Calculated properties

Ni5Pt3Pd6Al2 (C2); r2SCAN; spin polarisation of the electronic states near the Fermi level: -48.72 %; largest atomic spin magnetic moment: 0.895 Bohr magnetons
CuAuNi₂ (I-4m2); PBEsol (remark: without LO-TO splitting); ω_max(Γ): 247 1/cm
CaGe2P2 (C2/m); r²SCAN+rVV10; density of states within about 0.4 eV of the Fermi energy: 0.098 states/eV per atom
A15 SnMo₃ (Pm-3n), Al-for-Mo substitution, 1/24 substitution; TM; density of states within about 0.4 eV of the Fermi energy: 0.577 states/eV per atom
PtTeSe₃S (P1); LDA (remark: doubtful: it includes the strain energy of another functional's geometry); E_form: -0.2 eV/atom
Cu₅NiPt₄ (C2/m), (100) surface, slab thickness = 13.0 Å; SevenNet-l3i5 (machine-learned potential); surface energy: 1.8 J/m^2
LiVSe2 (R3m), (11-20) surface, 13.4 Å film; SCAN+rVV10; calculated band gap: 0.5 eV
W4Mo3 (C2/m), neutral W vacancy (site 1 of 2), 28-atom cell, Mo-rich; WC (remark: doubtful: it includes the strain energy of another functional's geometry); E_form: 3.6 eV
3C-AlN; PBEsol; average volume per atom: 10 Å3/atom [experiment: AlN (P63mc): volume 10.43 Å³/atom (diffraction)]
Cu₂RhFe (I-4m2), (100) surface, slab thickness = 3.7 Å; r2SCAN; surface energy: 2.1 J/m^2
Zr2Co3Al (P63/mmc), Pt substituting for Co, 5.56% Pt; HSE06 (remark: doubtful: the average over energy may be far from the value at the Fermi level itself, and can even change the other way); density of states within about 0.4 eV of the Fermi energy: 0.514 states/eV per atom
WTiO₅ (Cm), (010) surface, slab thickness = 3.8 Å; r2SCAN; CBM depth below vacuum: 4.1 eV
Ni₃Pd₃Fe₂ (Pmmm), neutral interstitial O, 32-atom supercell; HSE06; total magnetic moment per cell: 42.29 Bohr magnetons; largest atomic spin magnetic moment: 3.625 Bohr magnetons
La6In2O (Fm-3m), neutral La-on-In antisite, 36-atom cell, from the pure elements; r2SCAN; E_form: 2.4 eV
VZr₃C₂ (P6₃/mmc), neutral vacant C site, 36-atom supercell, elemental reference states; MACE-MPA-0 (machine-learned potential) (remark: not the ground state; doubtful: the cells may differ in a second way, such as a distortion that only some of them made, so their differences needn't come from the stated change); E_form: 0.5 eV
ZnKP, (11-20) thin film, around 10 Å in thickness, indices relative to the ordered structure's axes; r2SCAN; CBM depth below vacuum: 2.3 eV
H₂CuFe₂As₂O₁₀ (P-1), Sn-for-As substitution, 1/4 substitution; PBEsol (remark: not the ground state; doubtful: the cell isn't fully relaxed); calculated electronic gap between occupied and empty levels: 0.040 eV
MnV₂Br₆ (C2/m); TASK (remark: not the ground state); largest atomic spin magnetic moment: 4.551 Bohr magnetons
CoI₃ (C2/m), 2D sheet, 2 layers thick; HSE06; ionization energy: 6.0 eV
Al₈Cu₂MoW (P312), Zn-for-Al substitution (next to 6 Al, 3 Cu and 3 W), 1/24 substitution; r2SCAN; density of states within about 0.4 eV of the Fermi energy: 0.527 states/eV per atom
CuNiSr₂P₂ (P-6m2), (11-20) surface, slab thickness = 4.0 Å; HSE06 (remark: doubtful: it includes the strain energy of another functional's geometry); surface energy: 0.9 J/m^2
Ca6Pd5 (C2/m), Pt substituting for Pd (site 1 of 3), 1 in 15; r2SCAN; length of lattice vector a: 8.585 angstrom; b: 14.86 angstrom; length of lattice vector c: 4.951 angstrom; ⟨d_NN⟩ (dopant site, 8-fold coordination): 3.009 angstrom; lattice volume change on a per-atom basis: -0.287 %
Al₁₂Ga₃Zn (P4/mmm), neutral interstitial N, 32-atom supercell, elemental reference states; optPBE-vdW (remark: doubtful: it includes the strain energy of another functional's geometry); E_form: -0.7 eV
Ti2CGe MAX phase (P63/mmc); LAK; density of states within about 0.4 eV of the Fermi energy: 0.392 states/eV per atom